Computed values

Compound, Symmetry, System, Method, Remark, Formation energy per atom [eV/atom], experimental value
trigonal Na2Cu2BrClI2, P3m1, (1+1) SL, HSE06 hybrid DFT, -, -1.1, -
orthorhombic GeBi2S2Te2, Imm2, -, DFT (PBEsol), -, -0.1, -
tetragonal TaVIr2, P4/mmm, (4+4) SL, vdW-DF-C09, doubtful: it includes the strain energy of another functional's geometry, -0.5, -
tetragonal CrRu2ZnGa, P4/mmm, (1+1) SL, r2SCAN meta-GGA, -, -0.1, -
rhombohedral Ca4Cu3Ag3Ga2, R-3m, (2+2) SL, DFT (PBEsol), -, -0.3, -
trigonal Mo3MnInSnC2, P3m1, (2+2) SL, PET-OMat-S (machine-learned potential), -, 0.0, -
In8TeSeS2, Pmm2, 2 + 2 superlattice, PET-MAD-S 1.6 (machine-learned potential), -, -0.4, -
T-yttrium orthotantalate, -, -, DFT-LDA, doubtful: it includes the strain energy of another functional's geometry, -3.7, "YTaO4 (M' monoclinic, P2/c): formation enthalpy = -3.571 eV/atom (powder, 298 K, oxide melt solution calorimetry with literature oxide enthalpies)"
trigonal Sr2Ag2PBi, P3m1, -, DFT-LDA, doubtful: it includes the strain energy of another functional's geometry, -0.7, -
RbInAsH, P63mc, -, MS0, doubtful: it includes the strain energy of another functional's geometry, -0.4, -
V2Ni3Pd3, Pmmn, 2 + 2 superlattice, DFT (PBEsol), -, -0.2, -
BaSrAu3Al4As, P-4m2, 2 + 2 superlattice, TM, doubtful: it includes the strain energy of another functional's geometry, -0.5, -
monoclinic CaAu2Sn2, C2/m, -, HSE06 hybrid DFT, -, -0.5, -
Ca2MgBeSb2H2, P3m1, 1 + 1 superlattice, PET-MAD-S 1.6 (machine-learned potential), -, -0.6, -
orthorhombic MoW3, Immm, -, PET-OMat-S (machine-learned potential), -, 0.0, -
Sr2FeCuO4, C2/m, 2 + 2 superlattice, HSE06 hybrid DFT, not the ground state; doubtful: it includes the strain energy of another functional's geometry, -2.0, -
Ni2SnTe2, -, two-dimensional structure, rev-vdW-DF2, -, -0.2, -
trigonal Hf4AgHgN2, P-3m1, (2+2) SL, DFT (PBEsol), -, -1.0, -
zeta-Nb4C3, -, -, DFT (PBEsol), -, -0.6, -
tetragonal LaYCo2Bi4, P4/nmm, (2+2) SL, MACE-MPA-0 (machine-learned potential), -, -0.4, -
Mg2Ag2AsP, P4/nmm, 2 + 2 superlattice, PET-OMAD-S (machine-learned potential), -, -0.3, -
trigonal Hf6Ge2N, P-31m, -, DFT-LDA, doubtful: it includes the strain energy of another functional's geometry, -0.5, -
hexagonal Ni3Sb, P63/mmc, -, SCAN, doubtful: it includes the strain energy of another functional's geometry, -0.1, "Ni3Sb (δ, Pmmn): formation enthalpy = -75.3 kJ/mol, or -0.195 eV/atom"
cubic Ni6SiGe, Fm-3m, (1+1) SL, DFT (PBEsol), -, -0.4, -
orthorhombic Mg3ZnSeSTe2, Pmm2, (1+1) SL, DFT-LDA, doubtful: it includes the strain energy of another functional's geometry, -0.9, -
Cs2LuScTe4, R-3m, 2 + 2 superlattice, r²SCAN+D3(BJ), -, -1.5, -
TaNb2WGa2, P4mm, 1 + 1 superlattice, r2SCAN meta-GGA, -, -0.1, -
HfZrCoNi, Amm2, -, DFT (PBEsol), -, -0.4, -
cubic WFeCo4, F-43m, -, DFT-LDA, doubtful: it includes the strain energy of another functional's geometry, 0.0, -
tetragonal Ta3Ni2, I4/mmm, -, PET-OMat-S (machine-learned potential), -, -0.2, -
hexagonal SrMgPH, P-6m2, -, HSE06 hybrid DFT, doubtful: the cell's symmetry or starting geometry may have kept it from a lower structure, -0.9, -
monoclinic Cd2In2BiSbSe2, Pm, (2+2) SL, HSE06 hybrid DFT, doubtful: it includes the strain energy of another functional's geometry, -0.4, -